Calculated properties

| formula | symmetry | system | functional | remark | computed band-gap energy [eV] | measured |
|---|---|---|---|---|---|---|
| α-elemental tin | Fd-3m, #227 | under biaxial strain of +3% in the (001) plane | DFT-PBEsol | - | 0.0 | unstrained Sn (α, Fd-3m): band gap = 0.0 eV (300 K) |
| InAlPSb | R3m, #160 | uniaxially strained by +1.2% along [1-100] | DFT-HSE06 | - | 0.2 | - |
| MgZrIrIn | F-43m | - | HSEsol | - | 1.1 | - |
| BaTa2O6 (barium metatantalate) | P4/mmm, #123 | - | DFT-HSE06 | - | 3.7 | BaTa2O6 (orthorhombic): band gap = 4.1 eV |
| ScHfMo4 | F-43m, #216 | external pressure of 2.5 GPa | HISS | - | 0.0 | - |
| Mg5S2Se2Te | R3m, #160 | - | HISS | - | 2.7 | - |
| RbLiCl2 | P4/nmm, #129 | +2.4% strain along [001], no Poisson relaxation | DFT-HSE06 | - | 6.0 | - |
| AlAsO4 (aluminum orthoarsenate) | I-4, #82 | under biaxial strain of +1% in the (001) plane | DD-r2SCANH | - | 9.4 | - |
| Mg2Cd3S5 | Cm, #8 | - | DFT-PBEsol | - | 1.8 | - |
| AuC4N3 | Ima2 | - | rVV10 | doubtful: it relaxed to a cell whose proportions differ from the given one's by over 8% | 3.0 | - |
| LaYTl2S4 | P2/m, #10 | - | DSH | - | 2.6 | - |
| Ba2Sr2AsSbBr2 | P2/m, #10 | - | DFT-HSE06 | - | 1.6 | - |
| Zn6S5Te | Cm, #8 | - | HISS | - | 2.3 | - |
| TiCrNiAl | F-43m, #216 | - | DFT-PBEsol | - | 0.0 | - |
| MgGeN2 (magnesium germanium nitride) | R3m, #160 | uniaxially strained by -0.5% along [0001] | DFT-PBEsol | - | 0.2 | MgGeN2 (Pna21): band gap = 4.28 eV (film, optical transmittance) |
| CsRbLi4BiSb | Pmm2, #25 | - | DFT-HSE06 | - | 1.0 | - |
| magnesium metasilicate post-perovskite | Cmcm, #63 | - | DFT-PBEsol | - | 5.0 | MgSiO3 (enstatite, Pbca): band gap = 8.8 eV (300 K, normal-incidence specular reflectance) |
| cubic perovskite strontium metasilicate | - | -2.4% strain along [110], no Poisson relaxation | RS-DDH | - | 5.7 | - |
| Rb2LiBi | Cmcm | -2% biaxial strain in the (001) plane | HLE16 | - | 1.2 | - |
| Bi2O2Se | I4/mmm | +1.5% shear strain between [001] and [110] | HLE17 | - | 0.9 | - |
| pyrite-type SiN2 | - | under biaxial strain of +1.2% in the (001) plane | TASK | - | 6.2 | - |
| Mo4InC2As | P-6m2 | - | r2SCAN+D3(BJ)-ATM | - | 0.0 | - |
| Ag2HgSiSe3Te | Cm, #8 | - | DFT-PBEsol | - | 0.0 | - |
| VRuGe | P-6m2, #187 | lattice parameters set to NbRuGe values | SCAN | - | 0.0 | - |